LDA gives WSi (P-6m2) a D(E) averaged from about 0.2 eV below to about 0.2 eV above EF of 0.325 states/eV per atom and a Fermi-surface average of vF of 4.905 10⁵ m/s.
GGA-PBEsol gives YScGaN3 (P3m1) an electron band mass of 0.35 m_e.
GGA-PBEsol gives CsCl-type RuSi (Pm-3m) (uniaxial strain ε = +0.75% along [110]) a lowest q = 0 optical phonon frequency ν_opt (minus sign if imaginary) of 218.7 cm⁻¹.
GGA-PBE gives CsKCl2 (P4/mmm) an enthalpy of mixing ΔH_mix from the Fm-3m end members KCl and CsCl of 38.36 meV per atom.
PBE0 predicts that TlCl (Fm-3m) (constrained to the CsCl lattice) has a calculated min. direct gap of 4.431 eV. As measured, unstrained TlCl (CsCl structure, Pm-3m) has a smallest direct gap of 3.41 eV (4.2 K, X6+ to X6-).
LDA predicts that GeC (R-3m) (+2% uniaxial strain along [1-100]) has a hole effective mass (harmonic mean over directions) of 0.308 m_e.
GW (G₀W₀@LDA) predicts that antifluorite Li2Te (Fm-3m) has a calculated band gap Eg of 3.61 eV.
PET-OMat-S (machine-learned potential) predicts that fluorite-type SrCl2 (Fm-3m) has an average κL at 300 K of 1.977 W m⁻¹ K⁻¹ and an average lattice thermal conductivity of the isotopically pure crystal at 300 K of 1.986 W m⁻¹ K⁻¹. As measured, SrCl2 (Fm-3m) has a thermal conductivity of 2.3 W/(m K) (300 K).
PET-OMat-S (machine-learned potential) gives Ti3NbN4 (P4/mmm) a G_VRH of 140.5 GPa, a VRH Young's modulus of 359.9 GPa, an elastic stiffness c11 of 454.6 GPa, an elastic stiffness c12 of 221.3 GPa, an elastic stiffness c13 of 141.8 GPa and an elastic stiffness c33 of 550.6 GPa.
LDA predicts that In4SbN3 (P-43m) has a mean atomic volume of 18.7 Å³/atom.
GGA-PBEsol predicts that GeSi3 (P3m1) (+1.6% biaxial strain parallel to (0001)) (remark: without LO-TO splitting) has a highest Γ-point phonon frequency of 473 cm⁻¹. As measured, Si0.75Ge0.25 (diamond-type random alloy, Fd-3m) has a highest zone-centre phonon of 502 cm⁻¹ (film, 300 K, Raman scattering).
GGA-PBEsol gives SrAl2Si2 (P-3m1) (remark: doubtful) a bare in-plane plasma frequency ωp,ab of 2.343 eV.
GGA-PBEsol gives 1T-LiTiS2 (P-3m1) an E_form of -1.53 eV per atom.
LDA gives HfTiB4 (Pmmm) a calculated band gap Eg of 0.00 eV.
PBE+D3(BJ) predicts that c-BN (+1% biaxial strain parallel to (001)) has an elastic strain energy of 3.049 meV per atom and a half-trace of the in-plane stress tensor (compression negative) of 8.616 GPa.
GGA-PBEsol predicts that Li4Br3Cl (Pm-3m) has a mean atomic volume of 19.0 Å³/atom.